AuBr (P42/ncm): calculated and measured properties

Lattice constant c. Calculations give 12.49 Å with r2SCAN+D3(BJ) and 12.36 Å with PBE+D3(BJ). Experiment gives 12.146 Å (diffraction).